DFT results

Compound & Space group & Case & Method & Remark & Result & experimental value \\
\hline
HfO₈TiW₂ & Cmmm, no. 65 & (010) surface plane, d_slab = 3.4 Å & PBEsol & - & work function Φ 4.72 eV & - \\
OZn & F4̄3m, no. 216 & neutral O vacancy, 32-site supercell & r²SCAN+D4 & - & calculated maximum bandgap in the neighbourhood of the Fermi energy 2.234 eV; calculated E_gap (HOMO-LUMO) 2.234 eV & undoped OZn (zinc blende, F-43m): band gap = 3.27 eV \\
L10-ordered GaMn & - & (101) surface plane, d_slab = 6.5 Å & PBEsol & doubtful: it includes the strain energy of another functional's geometry & γ_surf 1.70 J m-2 & - \\
TiP-type AsHf & - & (112̄0) surface plane, d_slab = 5.6 Å & PBEsol & - & γ_surf 1.69 J m-2 & - \\
AlBP₂ & Cm, no. 8 & - & WC & - & DOS at the Fermi level 0.173 states/eV per atom & - \\
AuPd & Pm3̄m, no. 221 & (110) surface plane, d_slab = 6.8 Å & PBE & - & γ_surf 1.14 J m-2 & - \\
norsethite BaC₂MgO₆ & R3̄m, no. 166 & (112̄0) surface plane, d_slab = 5.0 Å & PBEsol & - & calculated band gap E_g 4.08 eV & - \\
Ag₅O₆Pb₂ & P3̄1m, no. 162 & Cu substitutional on Ag (3-fold site), 1 out of 10 & PET-OMAD-S (machine-learned potential) & - & ΔE_sub -0.28 eV & - \\
In5Al3Te8 & C2 & - & r2SCAN & - & volume per atom 32.1 Å^3/atom & - \\
3R-MoS₂ & R3m, no. 160 & 2D slab, 3L & HSE06@PBE & doubtful & ionization potential 5.33 eV & MoS2 (2H monolayer, P63/mmc): ionisation energy = 6.02 eV (monolayer, UPS) \\
Pb₁₂S₁₀SeTe & C2/m, no. 12 & - & PET-MAD-S 1.6 (machine-learned potential) & - & volume per atom 27.7 Å^3/atom & - \\
CoCu & R3̄m, no. 166 & (112̄0) surface plane, d_slab = 3.7 Å & PBE & - & average DOS within approximately ±0.2 eV of the Fermi level 1.121 states/eV per atom; spin polarization around the Fermi energy -69.68 %; maximum atom-resolved spin moment 1.888 Bohr magnetons & - \\
Sc2AlIn3N6 & P1 & - & MACE-MPA-0 (machine-learned potential) & - & bulk modulus B_0 123 GPa & - \\
Co₂FeNi₃ & P4mm, no. 99 & - & MACE-MPA-0 (machine-learned potential) & without LO-TO splitting & highest phonon wavenumber at q = 0 (without LO–TO splitting) 252 cm-1 & - \\
AgCs₂F₆Y & Fm3̄m, no. 225 & (110) surface plane, d_slab = 13.3 Å & HSE06+D3(BJ) & - & E_vac − E_CBM 2.58 eV & - \\
MoO₈TeZr & P3m1, no. 156 & 2D slab, 2L & PBE+D3(BJ) & - & cleavage energy E_cl 0.51 J m-2 & - \\